RhAl2 (P4/mmm)
functional: DFT-PBE
lowest zone-centre optic mode frequency (negative when imaginary): 179.3 1/cm

ScAl5N6 (C2/m), -1% uniaxial strain along [010]
functional: DFT-HSE06
calculated lowest direct band-gap energy E_dir: 4.712 eV

YInGaN3 (Imm2)
functional: PET-MAD-S 1.6 (machine-learned potential)
lowest zone-centre optic mode frequency (negative when imaginary): -188.6 1/cm

Hf4Sn2SiGeO16 (P-4m2), +0.8% uniaxial strain along [110]
functional: DFT-PBEsol
mean atomic volume: 12 Å3/atom

Al3Nb3N8 (R-3m)
functional: PET-OMAD-S (machine-learned potential)
mean atomic volume: 11 Å3/atom

ordered Hf0.5Zr0.5O2 (Cmmm), +0.8% uniaxial strain along [001]
functional: GW (G₀W₀@PBE)
calculated bandgap: 5.2 eV

wurtzite InAs (P63mc)
functional: DFT-HSE06
calculated lowest direct band-gap energy E_dir: 0.512 eV
measured: InAs (wurtzite, P63mc): band gap 0.48 eV (nanostructure, 10 K, polarized photocurrent spectroscopy)

TaW2Mo2 (C2/m), +1.6% biaxial strain in the (001) plane
functional: DFT-PBEsol
DOS near EF (about ±0.2 eV): 0.439 states/eV per atom
total energy per atom referenced to zero strain: 10.86 meV per atom
average in-plane stress (tensile positive): 6.862 GPa

indium monoantimonide-I
functional: PET-OMat-S+D3(BJ) (machine-learned potential)
remark: without LO-TO splitting
top zone-centre optical mode: 168 1/cm
measured: highest zone-centre phonon 184.8 cm⁻¹

ordered Sn0.75Si0.25 (P3m1)
functional: PBE+D3
mean atomic volume: 32 Å3/atom

CsNbF6 (R-3), -1.5% uniaxial strain along [0001]
functional: DFT-PBEsol
remark: doubtful
mean atomic volume: 18 Å3/atom
measured: unstrained CsNbF6 (R-3): volume 18.22 Å³/atom (diffraction)

In6AlBN8 (P-42m)
functional: MACE-MPA-0 (machine-learned potential)
remark: without LO-TO splitting
top zone-centre optical mode: 715 1/cm